Calculated properties

## Ca2Sb (I4/mmm)
optB86b-vdW results
cell volume per atom: 30.8 Å^3/atom
expt.: Ca2Sb (I4mm): volume = 30.04 Å³/atom (diffraction)

## KTaO2(OH)2 (Ama2)
DFT (r2SCAN) results
cell volume per atom: 10.8 Å^3/atom

## Sn4P3 (R-3m)
r²SCAN+rVV10 results
cell volume per atom: 22.9 Å^3/atom

## CICl3 (R3m)
r²SCAN+D4 results
cell volume per atom: 31.9 Å^3/atom

## Y2S3O12 (C222)
DFT (r2SCAN) results
cell volume per atom: 14.7 Å^3/atom
expt.: Y2S3O12 (Pbcn): volume = 15.91 Å³/atom (diffraction)

## BiTlO2 (P2/c)
hybrid DFT (HSE06) results
cell volume per atom: 23.6 Å^3/atom

## La2CN3Cl (Cmmm)
DFT (r2SCAN) results
cell volume per atom: 18.2 Å^3/atom
expt.: volume = 18.23 Å³/atom (293 K, diffraction)

## NbHf2HS6 (P6_3/mmc)
r²SCAN+D4 results
cell volume per atom: 19.6 Å^3/atom

## Mo2ZnLi2N4 (R-3m)
DFT-PBEsol results
cell volume per atom: 9.1 Å^3/atom

## Pb2AgBr5 (C2/c)
HSE06+D3 results
cell volume per atom: 28.3 Å^3/atom
expt.: volume = 29.22 Å³/atom (diffraction)

## SrGa2Sn4 (Cm)
hybrid DFT (HSE06) results
cell volume per atom: 29.8 Å^3/atom

## CuKP (P6_3/mmc)
r²SCAN+rVV10 results
cell volume per atom: 22.2 Å^3/atom

## BaPtAlSi2 (I4mm)
DFT (r2SCAN) results
cell volume per atom: 20.6 Å^3/atom

## Ti2Ca5As6 (Pbam)
DFT (r2SCAN) results
cell volume per atom: 25.0 Å^3/atom

## NiCaAsH2 (P-6m2)
DFT (r2SCAN) results
cell volume per atom: 12.4 Å^3/atom

## NbTiZr2Sb2 (P-4m2)
DFT-PBEsol results
cell volume per atom: 20.1 Å^3/atom

## Zn5Pt11Pd8 (P4/mmm)
DFT-PBEsol results
cell volume per atom: 14.5 Å^3/atom

## beta-ScO2H
DFT (r2SCAN) results
cell volume per atom: 9.5 Å^3/atom

## Pt2TiNa3 (P4/mmm)
DFT (r2SCAN) results
cell volume per atom: 22.4 Å^3/atom

## ThZn4 (I4/mmm)
DFT (r2SCAN) results
cell volume per atom: 18.5 Å^3/atom
expt.: volume = 18.91 Å³/atom (diffraction)

## ErInTe2 (R-3m)
DFT (r2SCAN) results
cell volume per atom: 33.5 Å^3/atom

## SrBa2Si (Pnma)
DFT (r2SCAN) results
cell volume per atom: 44.1 Å^3/atom

## AlSe2H (Pm)
r²SCAN+D4 results
cell volume per atom: 22.2 Å^3/atom

## SnSe (Pnma)
vdW-DF-cx results
cell volume per atom: 26.0 Å^3/atom
expt.: SnSe (Fm-3m): volume = 27.27 Å³/atom (diffraction)